We ran HSE06@PBE on an ultrathin sheet of ordered In0.5Ga0.5Se in P3m1 (4 layers) and found that its calculated min. direct gap is 1.283 eV.

When InSbSeTe2 in R3m is calculated with HSE06@PBE (remark: doubtful: the step to a band edge, which was taken from another method's bands, may not hold here), the calculated min. direct gap is 0.293 eV.

When the (001) surface of wolframite-type ScTaO4 in P2/c (5.2 Å film) is calculated with DFT-PBE, the calculated min. direct gap is 2.953 eV.

We ran DFT-PBE on the (001) surface of AlTaO4 in P2/c (4.9 Å film) and found that its calculated min. direct gap is 2.723 eV.

When delafossite CuRhO2 is calculated with DFT-PBE, the calculated min. direct gap is 0.994 eV.

In the lab, Bi2Se2Te (alloy, R-3m) shows a band gap of 0.25 eV (ARPES at 10-80 K). When skippenite (Bi2Se2Te) is calculated with HSE06@PBE, the calculated min. direct gap is 0.945 eV.

We ran DFT-HSE06 on MgZrN2 in R-3m and found that its calculated min. direct gap is 3.199 eV.

Experimentally, bulk AlP (F-43m) has a smallest direct gap of 3.6 eV (298 K, at zone centre). When wurtzite aluminum phosphide(10-10) surface in P6_3mc (10.1 Å film) is calculated with MS2, the calculated min. direct gap is 2.406 eV.